Calculated properties

compound, symmetry, case, measured, method, remark, result
LaPdSb, F-43m, -, -, r2SCAN, -, lowest optical-branch frequency at the BZ center (negative for an imaginary mode) 102.3 1/cm
Cd2Hg3Zn3S8, P3m1, -, -, PET-MAD-S 1.6 (machine-learned potential), -, lowest optical-branch frequency at the BZ center (negative for an imaginary mode) 17.10 1/cm; average lattice thermal conductivity at room temperature 1.184 W/m·K; lattice thermal conductivity perpendicular to the c axis at room temperature 1.461 W/m·K; lattice contribution to the c-axis thermal conductivity at room temperature 0.629 W/m·K; average κ_L at room temperature (isotopically pure) 1.202 W/m·K
Ba2LaNbO6, R-3, -, -, r2SCAN, -, lowest optical-branch frequency at the BZ center (negative for an imaginary mode) 31.12 1/cm; mean clamped-ion dielectric constant 4.487; directionally averaged long-wavelength refractive index 2.118; birefringence Δn (n_e − n_o) -0.025
Sr2SnTe3, Immm, -, -, PBEsol, -, lowest optical-branch frequency at the BZ center (negative for an imaginary mode) -37.32 1/cm
Ge5Si2C, P3m1, [11-20] axis strained uniaxially by +0.75%, -, SevenNet-0 (machine-learned potential), -, lowest optical-branch frequency at the BZ center (negative for an imaginary mode) 48.30 1/cm
InGa3Te3S, P3m1, under biaxial strain of +1% in the (0001) plane, -, rVV10, -, lowest optical-branch frequency at the BZ center (negative for an imaginary mode) 17.41 1/cm
V5Al, Cmmm, pressure: 5 GPa, -, HSE06, -, lowest optical-branch frequency at the BZ center (negative for an imaginary mode) 165.0 1/cm
MoSi2-type Au2Al, -, -, -, EAM (force field), -, lowest optical-branch frequency at the BZ center (negative for an imaginary mode) 95.28 1/cm
MgSiPSb, I2_12_12_1, -, -, PBEsol, -, lowest optical-branch frequency at the BZ center (negative for an imaginary mode) 69.40 1/cm
ScHf2Rh3, P4/mmm, -, -, HSE06, -, lowest optical-branch frequency at the BZ center (negative for an imaginary mode) 60.29 1/cm
SrSn2Sb2, R-3m, -, -, PBEsol, -, lowest optical-branch frequency at the BZ center (negative for an imaginary mode) 38.33 1/cm
CaF2-type PtAl2, -, [111] axis strained uniaxially by -2.4%, -, PBEsol, -, lowest optical-branch frequency at the BZ center (negative for an imaginary mode) 239.1 1/cm
AlFeB2O6, R-3, -, -, PET-OMat-S (machine-learned potential), not the ground state, lowest optical-branch frequency at the BZ center (negative for an imaginary mode) 243.0 1/cm
B4PAsSb2, Pmm2, -, -, PBEsol, -, lowest optical-branch frequency at the BZ center (negative for an imaginary mode) 107.2 1/cm; average lattice thermal conductivity at room temperature 144.6 W/m·K; average κ_L at room temperature (isotopically pure) 173.6 W/m·K
Sc2SeP, R-3m, -, -, PBEsol, -, lowest optical-branch frequency at the BZ center (negative for an imaginary mode) 177.1 1/cm
HgSe, P3_221, [1-100] axis strained uniaxially by -1.5%, -, HSE06, -, lowest optical-branch frequency at the BZ center (negative for an imaginary mode) 28.39 1/cm
1T-PdTe2, -, -, -, rVV10, -, lowest optical-branch frequency at the BZ center (negative for an imaginary mode) 68.62 1/cm
LaPtSi, I41md, -1% biaxial strain in the (001) plane, -, HSE06, -, lowest optical-branch frequency at the BZ center (negative for an imaginary mode) 68.53 1/cm
In3GaN2As2, Cm, under biaxial strain of -1% in the (010) plane, -, PET-MAD-S 1.6+D3(BJ) (machine-learned potential), -, lowest optical-branch frequency at the BZ center (negative for an imaginary mode) 52.16 1/cm
Ag4Zn2InGa, Cmmm, -, -, PBEsol, -, lowest optical-branch frequency at the BZ center (negative for an imaginary mode) 23.97 1/cm
ceria (CeO2), Fm-3m, "(110) biaxial strain, ε_∥ = -4.5%, ε_⊥ = 0", "unstrained CeO2 (Fm-3m): electronic permittivity = 5.31 (single crystal, transmissivity and reflectivity); unstrained CeO2 (fluorite, Fm-3m): refractive index = 2.2 (infrared)", r2SCAN, -, lowest optical-branch frequency at the BZ center (negative for an imaginary mode) 330.0 1/cm; mean clamped-ion dielectric constant 6.662; directionally averaged long-wavelength refractive index 2.581
HfS, P6_3/mmc, -, -, HSEsol, -, lowest optical-branch frequency at the BZ center (negative for an imaginary mode) 130.0 1/cm
InO, I4/mmm, -, -, SG4, -, lowest optical-branch frequency at the BZ center (negative for an imaginary mode) 129.8 1/cm
Mg2CoZn2Ag, C2/m, -, -, PET-OMat-S (machine-learned potential), -, lowest optical-branch frequency at the BZ center (negative for an imaginary mode) 57.91 1/cm
Mg2CdN2, I4/mmm, cell parameters taken from Mg2ZnN2, -, PET-OMat-S (machine-learned potential), -, lowest optical-branch frequency at the BZ center (negative for an imaginary mode) 94.39 1/cm
Y2PdAg, P4/mmm, under biaxial strain of +1% in the (110) plane, -, optPBE-vdW, -, lowest optical-branch frequency at the BZ center (negative for an imaginary mode) 73.57 1/cm
MnCo2Sn, Fm-3m, [110]–[001] shear strain: +3.38%, -, PET-OMat-S (machine-learned potential), -, lowest optical-branch frequency at the BZ center (negative for an imaginary mode) 195.7 1/cm
Ru2Rh3Al5, P4/mmm, -, -, PBEsol, -, lowest optical-branch frequency at the BZ center (negative for an imaginary mode) 81.21 1/cm; ab-plane electron-phonon resistivity at room temperature 5.803 micro-ohm cm; c-axis electron-phonon resistivity at room temperature 5.874 micro-ohm cm; electron-phonon mass enhancement parameter λ 0.169; electron mean free path at room temperature 28.87 nm
MnFeZn4, P4/mmm, -, -, HSEsol, doubtful, lowest optical-branch frequency at the BZ center (negative for an imaginary mode) 85.42 1/cm
Zn4Sn2TeSe5, C2/m, -, -, PBEsol, -, lowest optical-branch frequency at the BZ center (negative for an imaginary mode) 40.41 1/cm
rock-salt TiC, Fm-3m, +0.5% uniaxial strain along [110], -, PBEsol, -, lowest optical-branch frequency at the BZ center (negative for an imaginary mode) 532.8 1/cm
LiTaSe2, P-6m2, -, -, PBEsol, -, lowest optical-branch frequency at the BZ center (negative for an imaginary mode) 155.6 1/cm; mean clamped-ion dielectric constant 12.10; directionally averaged long-wavelength refractive index 3.478